First-principles data

Q: What does PET-OMat-S (machine-learned potential) give for the niobium molybdenum chromium nitride NbMo2CrN4 [P2/m, No. 10] (+0.75% uniaxial strain along [100])?
A: The strain energy is 0.630 meV/atom and the applied uniaxial stress (σ > 0 for tension) is 2.694 GPa.

Q: What does PET-OMat-S (machine-learned potential) give for the tin phosphide SnP3 [R-3m, No. 166] (+3% uniaxial strain along [0001]) (remark: without LO-TO splitting)?
A: The top zone-centre optical mode is 399 cm^-1.

Q: What does DFT-PBEsol give for Na2Be2AsSb [P-6m2, No. 187] (remark: doubtful)?
A: The ⟨ε∞⟩ is 9.472 and the direction-averaged n(0) is 3.078.

Task: estimate the DFT-PBEsol result for NiAs-type TiAs [P63/mmc] (+1.6% biaxial strain in the (0001) plane, other dimensions held).
Answer: frequency of the lowest Γ-point optical mode (negative values denote imaginary frequencies) 183.0 cm^-1

Q: What does PBE+U give for EuCu12Zn [Fm-3c]?
A: The largest local spin magnetic moment μ_spin is 6.710 Bohr magnetons.

Q: What does PBE+U give for the lithium vanadium gallium oxide LiV8GaO16 [P-1, No. 2]?
A: The net magnetic moment μ is 0.00 μ_B/atom.

Q: What does HSE06@PBE give for a 2D sheet of Si2AsP?
A: The calculated smallest direct gap is 2.555 eV.

Q: What does SevenNet-l3i5+D3(BJ) (machine-learned potential) give for LiAg3O2 [Ibam] (-1% biaxial strain in the (001) plane)?
A: The cell volume per atom is 13.8 Å3/atom.
In the lab, unstrained LiAg3O2 (Ibam) shows a volume of 14.10 Å³/atom (diffraction).

Q: What does PET-OMat-S (machine-learned potential) give for LuNi2B2C [I4/mmm, No. 139]?
A: The cell volume per atom is 10.5 Å3/atom.

Task: estimate the DFT-PBEsol result for AlGa3SbP3 [R3m, No. 160].
Answer: electron effective mass m* 0.13 m0

Task: estimate the DFT-PBEsol result for MnPtNi6 [Pmm2].
Answer: net magnetic moment μ 0.92 μ_B/atom

Task: estimate the DFT-HSE06 result for RbFeZr2O6 [Amm2] (remark: not the ground state).
Answer: largest local spin magnetic moment μ_spin 3.796 Bohr magnetons

Task: estimate the MACE-MPA-0 (machine-learned potential) result for SbCrN [P4/nmm, No. 129] (remark: without LO-TO splitting).
Answer: top zone-centre optical mode 493 cm^-1

Task: estimate the DFT-PBE result for cubic Laves phase MgZn2 (-3% biaxial strain in the (001) plane, other dimensions held) (remark: doubtful).
Answer: strain energy 19.04 meV/atom

Task: estimate the PET-OMat-S (machine-learned potential) result for the hafnium titanium oxide HfTiO4 [P21, No. 4] (-0.8% biaxial strain in the (001) plane).
Answer: strain energy 1.630 meV/atom and half-trace of the in-plane stress tensor (compression negative) -3.104 GPa

Q: What does DFT-PBEsol give for Hf4TiC5 [Immm] (+0.8% biaxial strain in the (100) plane)?
A: The DOS within ~0.2 eV of EF is 0.146 states/eV per atom, the strain energy is 2.420 meV/atom and the half-trace of the in-plane stress tensor (compression negative) is 4.432 GPa.

Task: estimate the PET-OMat-S (machine-learned potential) result for the titanium vanadium silicide TiVSi4 [Amm2, No. 38].
Answer: bulk modulus 142 GPa

Q: What does PET-OMat-S (machine-learned potential) give for Ge9Si [R3m, No. 160]?
A: The frequency of the lowest Γ-point optical mode (negative values denote imaginary frequencies) is 45.21 cm^-1.

Q: What does WC give for the W-Ta-Al compound WTaAl6 [C2/m, No. 12]?
A: The DOS within ~0.2 eV of EF is 0.408 states/eV per atom.

Task: estimate the DFT (LDA) result for SnGe2SeTe2 [P3m1, No. 156] (+3.6% shear strain between [0001] and [1-100]).
Answer: average distance from each atom to its closest neighbor 2.810 Å, shortest Sn nearest-neighbour distance 2.814 Å and longest Sn bond length in the first coordination shell 2.833 Å

Task: estimate the DFT-PBEsol result for AlSb [F-43m].
Answer: calculated smallest direct gap 1.458 eV
In the lab, it shows a smallest direct gap of 2.3 eV (zincblende, 0 K, at zone centre).

Task: estimate the DFT-PBE result for Mn3SO6 [R3, No. 146].
Answer: largest local spin magnetic moment μ_spin 4.765 Bohr magnetons

Task: estimate the HSE06@PBE result for KBiF4 [R-3m].
Answer: calculated smallest direct gap 6.160 eV

Task: estimate the DFT-PBEsol result for the niobium titanium silicide NbTiSi2 [Cmmm, No. 65] (remark: doubtful).
Answer: avg. Fermi velocity vF 4.145 10⁵ m/s